Computed values

NbSiC2 (P63mc, no. 186), neutral vacancy on the C sublattice (V_C) (next to 3 Nb and 1 Si), 32-atom supercell | optB88-vdW | DOS within ~0.4 eV of EF: 0.396 states/eV per atom
alpha-Sr2CrO4 (I4/mmm), (001) surface, 12.5 Å film | PBEsol | theoretical band gap Eg: 0.00 eV; vs expt.: Sr2CrO4 (I4/mmm): band gap = 0.3 eV (film, in-plane optical conductivity)
Ga3CuCo (P3m1, no. 156) | LDA | DOS within ~0.4 eV of EF: 0.342 states/eV per atom
Pb3SSeTe (11-20) (P3m1, no. 156), 8.7 Å slab | PW91 | theoretical lowest direct bandgap: 1.143 eV
ordered Ge0.9Si0.1 (R3m, no. 160) | PET-OMat-S (machine-learned potential) | Voigt–Reuss–Hill shear modulus: 44.24 GPa | E_VRH: 105.7 GPa | elastic tensor component C11: 123.3 GPa | elastic tensor component C12: 28.98 GPa | elastic tensor component C13: 21.04 GPa | elastic tensor component C33: 131.2 GPa
Mo3NbS8 (Pmm2, no. 25) | LDA | DOS within ~0.4 eV of EF: 0.241 states/eV per atom
Pt2CoNiCu4Al8 (Fmm2) | r2SCAN+rVV10 | DOS within ~0.4 eV of EF: 0.287 states/eV per atom
GeSi5 (Imm2, no. 44) | PBEsol | a: 3.876 Å | b lattice parameter: 11.62 Å | c-axis length: 5.475 Å
Al3In2P4As (11-20) (R3m, no. 160), 4.0 Å slab | PBEsol | specific surface energy: 0.65 J/m2
Cs2TiCl6 (Fm-3m), (111) surface, 17.6 Å film | PBEsol | CBM depth below vacuum: 4.31 eV
Sn2SSe3 (Pc) | rev-vdW-DF2 | hole effective mass (harmonic mean over directions): 1.060 m_e
CuMg (P4mm, no. 99) | PBEsol | average volume per atom: 15.6 Å3/atom
hafnium(IV) carbide, (001)-oriented film, ~12 Å thick, outermost Hf replaced by W | r2SCAN | workfunction: 3.93 eV
tungsten(IV) sulfide, Mo substitutional on W (Mo_W) in a sheet, 1 in every 12 substituted | PBE | theoretical widest DOS gap near the Fermi level EF: 1.750 eV | theoretical ε(lowest unoccupied) − ε(highest occupied): 1.750 eV
TiWO4 (P-421m, no. 113) | LDA | theoretical band gap Eg: 0.00 eV
chalcopyrite CdGeAs2 (I-42d), (110) surface, 4.2 Å film | revTPSS | CBM depth below vacuum: 4.33 eV
RhRu2 (001) (Cmcm, no. 63), 10.7 Å slab | optB88-vdW (remark: doubtful: it includes the strain energy of another functional's geometry) | specific surface energy: 2.68 J/m2
ordered CdS0.5Se0.5 (11-20) (P3m1, no. 156), 6.4 Å slab | PBE | avg. NN distance rNN: 2.546 Å | vertical distance between the film's topmost and bottommost nuclei: 4.734 Å | minimum atomic pair distance r_min: 2.481 Å
CrOCl, sheet | PBEsol | CBM depth below vacuum: 4.88 eV
lanthanum aluminium oxide (I4/mcm, no. 140), neutral vacancy on the La sublattice (V_La), 40-atom cell, μi = μi(pure element) | SevenNet-0 (machine-learned potential) | ΔEf: 11.60 eV
Ba2SiGeO6 (P21, no. 4) | rigid-ion Morse (force field) | Voigt–Reuss–Hill shear modulus: 18.78 GPa | E_VRH: 48.12 GPa | max. Γ phonon freq. (computed cell): 954.3 cm^-1 | formation energy referenced to the P212121 phases of BaGeO3 and BaSiO3: 2.663 meV/atom | Poisson's ratio (Hill): 0.281 | vL (polycrystal): 3.667 km s⁻¹
ordered Ge0.2Si0.8 (Cm, no. 8), Bi substitutional on Ge (Bi_Ge) (site 2 of 2), 1 in every 6 substituted | MACE-MPA-0 (machine-learned potential) | substitutional energy: 1.23 eV
cubic zirconium(III) nitride | PBE | a: 4.601 Å | mass per unit volume: 7.177 g/cm³ | avg. NN distance rNN: 2.300 Å | mean nearest-neighbour (NN) distance of zirconium for a coordination number of 6: 2.300 Å; vs expt.: a = 4.56 Å (NaCl type), density = 7290 kg/m³ (theoretical pore-free density)
ReMo2 (Fmmm, no. 69) | vdW-DF-cx | E_form: 0.07 eV/atom